Simulation summary

PET-OMAD-S (machine-learned potential) predicts that α-Li3N ((0001) biaxial strain, ε = -1%) has a ΔE vs. the undeformed cell of 1.081 meV atom⁻¹ and an average of the two in-plane principal stresses (tension taken as positive) of -1.662 GPa.
MS0 predicts that InGa4AlSb6 (Pmm2) has an energy at which optical absorption first reaches 10 per micrometre of 1.498 eV, a R at 589 nm of 43.61 %, an index of refraction n for 589 nm light of 4.335, a k (589 nm) of 1.513, an index of refraction n for 193 nm light of 0.751 and a k (193 nm) of 2.224.
PET-OMat-S (machine-learned potential) predicts that CoCu (Pmma) (at 20 gigapascals) has a bulk modulus K of 260 GPa.
PBEsol+SOC gives Mn2Co4SiGe (P4/mmm) a net spin moment of 1.25 μB/atom.
r2SCAN-L gives Hf8V (I4/mmm) (on the lattice of Nb8V) a calculated band gap Eg of 0.00 eV.
DFT-PBEsol gives AuSn (P21/m) a volume per atom of 21.5 A^3/atom. Experimentally, AuSn (P63/mmc) has a volume of 22.35 Å³/atom (diffraction).
DFT-r2SCAN gives Heusler TiNi2Ga a volume per atom of 12.4 A^3/atom. Measurements on it find a volume of 12.71 Å³/atom (diffraction).
DFT-r2SCAN gives WGaP (C2) a shortest P–neighbor distance in the first coordination shell of 2.433 Å and a maximum first-shell P–neighbour separation r_max of 3.161 Å.
MACE-MPA-0+D3(BJ) (machine-learned potential) gives SrZn7O8 (P3m1) a modulus of rigidity (Hill average) of 27.03 GPa, an E_VRH of 75.40 GPa, a second-order elastic constant C11 of 157.5 GPa, a second-order elastic constant C12 of 109.3 GPa, a second-order elastic constant C13 of 92.76 GPa and a second-order elastic constant C33 of 170.3 GPa.
DFT-PBEsol predicts that MgScTi4Ni6 (I4/mmm) has a near-Fermi-level density of states (DOS, window half-width ≈ 0.4 eV) of 1.039 states/eV per atom.
DFT-HSE06 gives CaFeNiSi2 (I-4m2) an E_f of -0.30 eV per atom.
DFT-r2SCAN predicts that HfZrCo2Au2Zn2 (P-4m2) has a calculated band gap Eg of 0.00 eV.